DFT results

Q: What does DFT (PBEsol) give for K4SnO4 [P-43m] (remark: without LO-TO splitting)?
A: The highest optical phonon frequency at Γ is 592 cm-1.

Q: What does GFN1-xTB (tight binding) give for CuAu-ordered Ga2PAs [P-4m2]?
A: The mean atomic volume is 23.2 A^3/atom.

Task: estimate the SevenNet-l3i5 (machine-learned potential) result for FeCoPtNi [Pmmm] (ε_biax = -0.8% in the (001) plane).
Answer: ΔE vs. the undeformed cell 1.521 meV/atom and avg. in-plane stress (+ = tension) -2.526 GPa

Task: estimate the PBE0@PBE result for Cs2S3 [Cmc2_1].
Answer: calculated minimum direct band gap 3.208 eV

Q: What does hybrid DFT (HSE06) give for MgMnSeTe [Pm]?
A: The calculated electronic band gap is 0.95 eV.

Task: estimate the HSE06@PBE result for ZrSnSSe3 [P3m1] (ε_biax = +1% in the (0001) plane).
Answer: calculated minimum direct band gap 1.810 eV

Q: What does GW (G₀W₀@PBE) give for InB2N3 [Cm]?
A: The calculated electronic band gap is 3.48 eV.

Q: What does MACE-MPA-0 (machine-learned potential) give for TiRhCoAl [P4mm]?
A: The elastic constant C44 is 92.17 GPa, the VRH Poisson's ratio is 0.322, the longitudinal acoustic velocity (polycrystalline average) is 6.309 km s⁻¹, the transverse sound velocity vt of the polycrystalline aggregate is 3.234 km s⁻¹ and the Debye temperature (elastic) is 454.2 K.

Task: estimate the GFN1-xTB (tight binding) result for ZrMoS4 [P-6m2] (remark: doubtful: it relaxed to a cell whose proportions differ from the given one's by over 8%).
Answer: mean atomic volume 19.5 A^3/atom

Task: estimate the r²SCAN+D3(BJ) result for In3GaTeSe3 [Pm] (ε_biax = -2.25% in the (001) plane).
Answer: mean atomic volume 28.9 A^3/atom

Q: What does DFT (PBEsol) give for ZnTlGaO4 [R3m] ((10-10) biaxial strain, ε∥ = +2.25%, ε⊥ = 0)?
A: The calculated minimum direct band gap is 0.228 eV.

When unstrained SiO2 (P42/mnm) is measured, the optical gap is 8.75 eV (single crystal, 290 K, optical absorption threshold).
Task: estimate the GLLB-SC result for high quartz (SiO2) ((11-20) biaxial strain, ε∥ = -3.6%, ε⊥ = 0).
Answer: calculated minimum direct band gap 10.16 eV

Task: estimate the PET-OMat-S (machine-learned potential) result for Sn2GeSi [Cm] (+0.8% uniaxial strain along [100]).
Answer: ΔE vs. the undeformed cell 0.471 meV/atom and stress along the uniaxial loading direction (positive for tension) 0.654 GPa

Task: estimate the DFT (PBEsol) result for Be3Al [P-6m2].
Answer: mean atomic volume 10.8 A^3/atom

Q: What does DFT (PBEsol) give for YSc4AlN6 [P4mm] (ε_biax = -1% in the (001) plane)?
A: The εzz (z normal to the (001) plane) is 0.825 %.

Task: estimate the DFT (PBE) result for ordered Sn1.5Ge1.5N4 [Pm] (remark: doubtful).
Answer: directionally averaged hole effective mass (harmonic mean) 2.671 mₑ